First-principles data

Compound  Symmetry  Case  Method  Remark  Theoretical band gap [eV]  experimental value
BaV$_2$O$_6$·H$_2$O  P2$_1$2$_1$2$_1$  on the r2SCAN structure  LC-ωPBE  -  10.29  -
romarchite (OSn)  -  -  r²SCAN+rVV10  -  0.00  band gap 0.7 eV
Ba$_2$CaCu$_2$O$_8$Tl$_2$  I4/mmm  -  HSE06+D3  -  1.13  -
BFe$_2$O$_{12}$P$_3$  P6$_3$/m  -  r²SCAN+D3  D3 may have made this false  2.27  -
rhombohedral AgO$_3$Ta  R3c  on the r2SCAN structure  r²SCANh  -  3.18  -
cubic I$_6$Rb$_2$Te  -  on the r2SCAN+rVV10 structure  DFT-HSE06  -  1.69  I6Rb2Te (P4/mnc): optical gap 1.46 eV (300 K, diffuse reflectance)
hexagonal perovskite Ba$_5$O$_{15}$Ta$_4$  -  on the r2SCAN structure  G0W0@r²SCAN, plus r²SCAN's shift by spin-orbit coupling  -  4.98  band gap 3.9 eV (layered perovskite type, powder)
tetragonal BiBrO  P4/nmm  on the r2SCAN+rVV10 structure  HISS  -  3.48  band gap 2.8 eV
anglesite (O$_4$PbS)  Pnma  -  r²SCAN0  -  6.72  -
ISbSe  Pnma  -  PBE0  -  2.70  band gap 1.66 eV (indirect)
yttrium gallium garnet (Ga$_5$O$_{12}$Y$_3$)  -  on the r2SCAN structure  r²SCANh  -  5.15  optical gap 5.5 eV (295 K, absorption onset)
CsSmCdSe3  Cmcm  on the r2SCAN+rVV10 structure  B3LYP  4f levels left out  3.37  band gap 2.47 eV (single crystal, (010) face)
Br$_2$Ti  P$\bar{3}$m1  -  revTPSS  it relaxed far from the starting structure  0.51  -
CsGdZnTe3  Cmcm  on the r2SCAN+rVV10 structure  r²SCANh  -  2.26  band gap 2.12 eV (orthorhombic, approximate)
MnSiO3  P21/c  -  B3LYP  -  4.47  -
CaTaO₂N  Pmc2₁, No. 26  structure from r2SCAN relaxation  G0W0@r²SCAN  -  2.92  CaTaO2N (orthorhombic perovskite, Pnma): band gap 2.4 eV (powder, diffuse reflectance)